First-principles data

crystal, space group, functional, formation energy [eV/atom], expt.
KBiPt₂O₆, "C2/m, #12", r2SCAN meta-GGA, -0.88, -
cubic K₃Sb, -, DFT (PBE), -0.39, K3Sb (phase not stated): formation enthalpy = -188.4 kJ/mol
PaAl₂, "P6₃/mmc, #194", r2SCAN meta-GGA, -0.34, -
Bi₂TeS, "P3m1, #156", DFT (PBE), -0.24, -
Cs₂CdBr₄, "Fd3̄m, #227", DFT (PBE), -1.40, -
BaNiPdAs₂, "I4/mmm, #139", r2SCAN meta-GGA, -0.79, -
LiNi8, I4/mmm, r2SCAN meta-GGA, 0.04, -
AuVF₇, "P1, #1", r2SCAN+U, -2.16, -
KNiO₂, "C2/m, #12", r2SCAN+U+rVV10, -1.22, -
AgScSe2, R-3m, r2SCAN meta-GGA, -1.27, -
Li₇Sn₂, "P3̄m1, #164", r2SCAN meta-GGA, -0.41, "Li7Sn2 (Cmmm): formation enthalpy = -366.3 kJ/mol (powder, 298 K)"
Sr₂As₂O₂Se₃, "C2, #5", r2SCAN meta-GGA, -1.60, -